First-principles data

At the r2SCAN meta-GGA level, ScNbO$_4$ (scandium orthoniobate) [Cmc2$_1$] shows an atomic volume of 12.7 A^3/atom.
According to BLYP, In$_4$P$_2$AsSb [Pmm2] has an atomic volume of 31.5 A^3/atom.
According to PET-OMat-S (machine-learned potential), NiPd$_2$Co [Cmmm] has an atomic volume of 13.2 A^3/atom.
At the RPBE level, rock-salt SiC [Fm-3m] shows an atomic volume of 8.5 A^3/atom. When SiC (R3m) is measured, the volume is 10.33 Å³/atom (diffraction).
At the PET-OMat-S (machine-learned potential) level, AlMoB MAB phase shows an atomic volume of 11.7 A^3/atom. Experimentally, it has a volume of 11.61 Å³/atom (diffraction).
According to DFT (PBE), NbSb$_5$O$_6$ [I4/mmm] has an atomic volume of 17.6 A^3/atom.
At the PET-OMAD-S (machine-learned potential) level, CrB-type strontium monosilicide shows an atomic volume of 26.7 A^3/atom. Experimentally, it has a volume of 27.64 Å³/atom (diffraction).
At the DFT (PBEsol) level, Mg$_4$Na$_4$Sb$_3$P [Cm] shows an atomic volume of 29.7 A^3/atom.
At the PET-OMat-S (machine-learned potential) level, PbBa [Cmcm] shows an atomic volume of 43.0 A^3/atom.
According to DFT (PBE), SnGe$_5$ [C2/m] has an atomic volume of 25.9 A^3/atom.
According to PET-MAD-S 1.6 (machine-learned potential), Si7Ge2C2Sn3 [Cm] has an atomic volume of 19.9 A^3/atom.
According to DFT-LDA, Cd$_2$TeS [P$\bar{4}$m2] has an atomic volume of 28.3 A^3/atom.
According to PET-OMat-S (machine-learned potential), AlCu$_2$Ti$_3$ [Pmmn] has an atomic volume of 15.1 A^3/atom.
At the DFT (PBEsol) level, Al$_2$Ti [Cmmm] shows an atomic volume of 15.6 A^3/atom. In the lab, it shows a volume of 16.09 Å³/atom (diffraction).
At the SevenNet-l3i5 (machine-learned potential) level, Pb$_3$Au$_8$Ge [P$\bar{4}$m2] shows an atomic volume of 21.9 A^3/atom.
According to DFT (PBEsol), NbMoB4 [Immm] has an atomic volume of 8.9 A^3/atom.
According to DFT (PBE), Mg3CdO4 [Pm-3m] has an atomic volume of 11.0 A^3/atom.
According to MACE-MPA-0 (machine-learned potential), SnGeSi$_{18}$ [Cm] has an atomic volume of 21.3 A^3/atom.
At the DFT (PBEsol) level, Ti$_2$Nb$_2$CN$_3$ [I4/mmm] shows an atomic volume of 10.1 A^3/atom.
According to DFT-LDA, Pd$_3$Cs$_2$Se$_4$ [Fmmm] has an atomic volume of 26.7 A^3/atom.
At the r2SCAN meta-GGA level, Si$_4$Ge$_3$Sn [P3m1] shows an atomic volume of 22.8 A^3/atom.
According to DFT (PBE), B$_2$NAs [P3m1] has an atomic volume of 9.9 A^3/atom.
According to Stillinger-Weber (force field), Hg4TeSe3 [P-43m] has an atomic volume of 29.5 A^3/atom.
According to DFT (PBEsol), L10 PtCo has an atomic volume of 12.9 A^3/atom. Experiment gives it a volume of 13.34 Å³/atom (diffraction).